We ran r²SCAN on cubic Fe1 Ga1 Mn1 V1 (P$\bar{4}$3m) (remark: doubtful: the run may have ended in a false, metastable or unconverged electronic or spin state) and found that its lattice constant a is 5.978 Å. When BiAs7O12 (P1) is calculated with r²SCAN+D3(BJ), the m$_e$* is 1.32 m_0. We ran GGA-PBEsol on orthorhombic Be1 Se1 Te1 Zn1 (Pmm2) (-3% equibiaxial strain in (010)) (remark: doubtful) and found that its static relative permittivity is 9.8. When trigonal F6 Na2 Te1 (P$\bar{3}$1c) is calculated with PET-MAD-S 1.6+D3(BJ) (machine-learned potential), the polycrystalline shear wave velocity is 2.074 km/s and the Debye temperature from elastic constants is 282.1 K. We ran MACE-MPA-0 (machine-learned potential) on cubic Au3 Sn1 (Fm$\bar{3}$m) and found that its lowest q = 0 optical phonon frequency ν$_{opt}$ (minus sign if imaginary) is 62.96 cm⁻¹. We ran HSE on rhombohedral B1 In4 P1 Sb4 (R3m) and found that its density of electronic states g(E) within roughly 0.2 eV on either side of the Fermi level is 0.096 states/eV per atom. When orthorhombic Bi1 In2 Ir1 O8 (Cmmm) (-1.6% equibiaxial strain in (001)) is calculated with r²SCAN, the lattice constant a is 6.638 Å, the lattice parameter b is 6.816 Å, the length of lattice vector c is 6.630 Å, the theoretical density is 8.401 g cm⁻³, the mean nearest-neighbor separation is 2.006 Å and the shortest In nearest-neighbour distance is 2.122 Å. We ran MACE-MPA-0 (machine-learned potential) on orthorhombic Co2 Ni4 Pd1 Pt1 (Pmm2) and found that its lowest q = 0 optical phonon frequency ν$_{opt}$ (minus sign if imaginary) is 103.2 cm⁻¹. We ran HSE on hexagonal C2 Se1 Sn4 Te1 (P$\bar{6}$m2) and found that its cell volume per atom is 20.0 Å3/atom. We ran r²SCAN on monoclinic Cu5 Ni5 Pt1 W1 (Cm) (P = 5 GPa) and found that its cell volume per atom is 11.5 Å3/atom. We ran WC on orthorhombic ordered Cs$_{0.5}$K$_{1.5}$S (Ibam) (remark: doubtful: it includes the strain energy of another functional's geometry) and found that its energy relative to the P$\bar{4}$m2 ordering is -9.501 meV atom⁻¹. We ran HSE on tetragonal Hf2 In1 Os1 (P4/mmm) (with the lattice vectors of Hf$_2$FeIn) and found that its computed electronic band gap is 0.00 eV. We ran r²SCAN on MnSb2O6 (P42/mnm) (remark: not the ground state) and found that its density of electronic states g(E) within roughly 0.4 eV on either side of the Fermi level is 0.123 states/eV per atom, its spin polarisation in the vicinity of the Fermi level is 85.90 % and its highest spin moment of any atom is 4.437 μ_B. Experiment gives MnSb2O6 (P321) an ordered moment of 4.12 μB (for Mn, 6 K, neutron powder diffraction). We ran BEEF-vdW on orthorhombic Co2 Hf3 Ir2 Si5 (Pmm2) and found that its cell volume per atom is 16.5 Å3/atom. We ran r²SCAN+rVV10 on alpha-molybdenum monoboride and found that its formation energy from the elements is -0.54 eV per atom. Experimentally, it has a formation enthalpy of -104 kJ/mol, or -0.538 eV per atom (at 298 K). When La3Ni2Ge2 (Immm) is calculated with optPBE-vdW, the density of electronic states g(E) within roughly 0.2 eV on either side of the Fermi level is 0.887 states/eV per atom. We ran HSE on monoclinic Co1 Ge2 Zr2 (C2/m) (P = 15 GPa) and found that its density of electronic states g(E) within roughly 0.2 eV on either side of the Fermi level is 0.359 states/eV per atom. We ran GFN1-xTB (tight binding) on In5P3As2 (C2) and found that its lowest q = 0 optical phonon frequency ν$_{opt}$ (minus sign if imaginary) is 50.59 cm⁻¹. We ran PET-OMat-S (machine-learned potential) on monoclinic Ga1 I4 In2 Rb1 (P2/m) and found that its formation energy from the elements is -0.79 eV per atom. When monoclinic SO$_2$ (sulfur dioxide) (P2$_1$) (P = 1.5 GPa) is calculated with HSE06+BSE, the binding energy E$_{bind}$ of the lowest momentum-direct exciton is 3.159 eV and the lowest bright exciton energy is 1.604 eV. When triclinic ordered Sn$_{0.375}$Ge$_{0.625}$Se (P1) is calculated with r²SCAN+rVV10, the hole effective mass m$_h$* harmonically averaged over directions is 0.394 m_0 and the total energy with respect to the Cm configuration with 75% unlike-atom pairs is -1.139 meV atom⁻¹. When Ba6TiO8 (Fm-3m) is calculated with HSE, the theoretical density is 5.544 g cm⁻³, the mean nearest-neighbor separation is 2.372 Å, the lattice constant a is 10.62 Å and the average distance from the Ti site to its 6 nearest neighbors is 2.048 Å. When orthorhombic Al5 Nb1 Ni1 Ta1 (Pmm2) is calculated with GGA-PBEsol, the incompressibility is 143 GPa. We ran r²SCAN on Ca2Au4GaGe3 (P-4m2) (-0.5% uniaxial strain along [001]) and found that its density of electronic states g(E) within roughly 0.2 eV on either side of the Fermi level is 0.396 states/eV per atom.